1. CuSnZn2O4 (C2/m), +1.5% biaxial strain in the (001) plane: GGA-PBE unit-cell parameter a 11.93 Å, cell length b 3.349 Å, c-axis length 6.320 Å, density 5.772 g/cm3, mean nearest-neighbour distance 1.958 Å, shortest Sn nearest-neighbour distance 2.127 Å
2. Li4Mg2PbSn (#166), -3% uniaxial strain along [0001]: GGA-PBE unit-cell parameter a 4.777 Å, c-axis length 22.68 Å, density 4.471 g/cm3, mean nearest-neighbour distance 2.816 Å, shortest Li nearest-neighbour distance 2.810 Å, maximum distance from Li to its first-shell neighbors 2.922 Å
3. Hf2CN (#12): GGA-PBEsol unit-cell parameter a 10.68 Å, cell length b 3.222 Å, c-axis length 9.136 Å, density 13.44 g/cm3, mean nearest-neighbour distance 2.248 Å, β angle of the conventional unit cell 115.4 °
4. TaMoCuAl5 (#123), -2% biaxial strain in the (001) plane: r²SCAN unit-cell parameter a 3.710 Å, c-axis length 8.435 Å, density 6.797 g/cm3, mean nearest-neighbour distance 2.624 Å, shortest Ta nearest-neighbour distance 2.624 Å, maximum distance from Ta to its first-shell neighbors 2.901 Å
5. InGa2PSb2 (#119): GGA-PBEsol unit-cell parameter a 4.247 Å, c-axis length 18.20 Å, density 5.349 g/cm3, mean nearest-neighbour distance 2.566 Å
6. TiWO5 (#38), -0.75% biaxial strain in the (100) plane: GGA-PBE unit-cell parameter a 3.790 Å, cell length b 3.796 Å, c-axis length 12.75 Å, density 5.643 g/cm3, mean nearest-neighbour distance 1.890 Å, shortest O nearest-neighbour distance 1.817 Å
7. kyawthuite (BiSbO4), +1% biaxial strain in the (001) plane: GGA-PBEsol unit-cell parameter a 12.12 Å, cell length b 4.986 Å, c-axis length 5.449 Å, density 8.293 g/cm3, mean nearest-neighbour distance 2.025 Å, shortest Bi nearest-neighbour distance 2.176 Å; vs measured: BiSbO4 (C2/c): b = 4.878 Å (single crystal, single-crystal XRD, on the paper's own axes)
8. LiCo2O4 (P2/m), -0.75% uniaxial strain along [010]: GGA-PBE unit-cell parameter a 4.876 Å, cell length b 2.808 Å, c-axis length 5.155 Å, density 4.721 g/cm3, mean nearest-neighbour distance 1.922 Å, shortest O nearest-neighbour distance 1.879 Å; vs measured: LiCo2O4 (P2/m): a = 4.865, b = 2.809, c = 5.063 Å (powder, diffraction, on the paper's own axes)
9. GaAlN2 (#156), +1.2% biaxial strain in the (0001) plane: GGA-PBE unit-cell parameter a 3.204 Å, c-axis length 15.44 Å, density 4.524 g/cm3, mean nearest-neighbour distance 1.932 Å, shortest Ga nearest-neighbour distance 1.966 Å, maximum distance from Ga to its first-shell neighbors 1.985 Å
10. potarite (PdHg) (P4/mmm): GGA-PBEsol unit-cell parameter a 3.023 Å, c-axis length 3.734 Å, density 14.94 g/cm3, mean nearest-neighbour distance 2.838 Å; vs measured: a = 3.02, c = 3.706 Å (potarite, tetragonal), density = 15.09 g/cm³ (potarite, calculated from cell, X-ray)
11. Hf4ZrC5 (#166), -2% biaxial strain in the (0001) plane: GGA-PBE unit-cell parameter a 3.229 Å, c-axis length 40.79 Å, density 11.70 g/cm3, mean nearest-neighbour distance 2.304 Å, shortest C nearest-neighbour distance 2.301 Å, maximum distance from C to its first-shell neighbors 2.325 Å
12. HfNb7N8 (#65): r²SCAN unit-cell parameter a 6.249 Å, cell length b 17.83 Å, c-axis length 3.119 Å, density 8.994 g/cm3, mean nearest-neighbour distance 2.181 Å
13. ZnCdAl4O8 (#216): GGA-PBE unit-cell parameter a 8.337 Å, density 4.742 g/cm3, mean nearest-neighbour distance 1.958 Å
14. CoNi4Si10 (R-3m), -1.2% biaxial strain in the (0001) plane: LDA unit-cell parameter a 3.727 Å, c-axis length 46.59 Å, density 5.108 g/cm3, mean nearest-neighbour distance 2.281 Å, shortest Ni nearest-neighbour distance 2.282 Å, maximum distance from Ni to its first-shell neighbors 2.364 Å
15. Sr2HfTiO6 (#123), at 6 GPa: GGA-PBEsol unit-cell parameter a 5.582 Å, c-axis length 3.977 Å, density 6.668 g/cm3, mean nearest-neighbour distance 2.115 Å, shortest O nearest-neighbour distance 1.920 Å, maximum distance from O to its first-shell neighbors 2.027 Å
16. Sr2NbTiO6 (P4/mmm): GGA-PBE unit-cell parameter a 4.007 Å, c-axis length 8.004 Å, density 5.324 g/cm3, mean nearest-neighbour distance 2.147 Å, shortest Sr nearest-neighbour distance 2.743 Å, maximum distance from Sr to its first-shell neighbors 2.923 Å